Simulation summary

wurtzite cadmium(II) selenide was studied in PBE, where its V/N equals 30.0 Å³ per atom. Experimentally, it has a volume of 28.05 Å³/atom (diffraction).
A 2D sheet of rhombohedral GaS (gallium monosulfide) in #160 (3 layers) was studied in PBE+D3(BJ), where its cleavage energy E_cl equals 0.31 J/m2.
Within PBE, pyrite-type iridium(IV) oxide(001) (12.2 Å film) is found to have an electron work function of 5.51 eV.
Within SevenNet-l3i5 (machine-learned potential), trigonal Si3GeSn2 in #156 is found to have a frequency of the lowest Γ-point optical mode (negative values denote imaginary frequencies) of 48.92 cm^-1.
Within PET-MAD-S 1.6 (machine-learned potential), K2AlF5 in P4/mmm is found to have an isotropic shear modulus μ (Hill approximation) of 22.46 GPa, a Young's modulus (Voigt–Reuss–Hill average) of 55.83 GPa, a C11 of 64.19 GPa, a C12 of 14.74 GPa, a C13 of 14.18 GPa and a C33 of 123.6 GPa.
Within PBE, anti-K2NiF4-type Sr4Sb2O is found to have a hole eff. mass (directional harmonic avg.) of 0.265 m₀.
Within PBE+D3(BJ), a neutral missing Hg atom in triclinic Mg2CdHgTe4 in #1 (32-atom cell, from the pure elements) (remark: doubtful: it includes the strain energy of another functional's geometry) is found to have an energy of formation of 2.13 eV.
Within MACE-MPA-0 (machine-learned potential), beta-gallium sesquioxide is found to have a V/N of 10.9 Å³ per atom. Measurements on it find a volume of 10.44 Å³/atom (273 K, diffraction).
Within PBEsol+D3(BJ), a thin film exposing the (110) face of ZnSe (zinc monoselenide) (about 8 Å thick) is found to have a valence band maximum below the vacuum level of 5.69 eV.
monoclinic ordered Hf0.5Zr0.5O2(010) in #11 (5.4 Å film) was studied in PBE, where its surface energy γ equals 1.59 J/m2.
Within PBE0@PBE, the (100) surface of Zn3S2Se in Imm2 (3.9 Å film) is found to have a theoretical direct band gap of 4.596 eV.
Within PBEsol, a neutral P-on-N antisite defect in trigonal B2NP in #156 (36-atom cell) is found to have a mean outward NN displacement Δr around the defect of 0.240 Å and a displacement d_max of the most displaced host atom of 0.262 Å.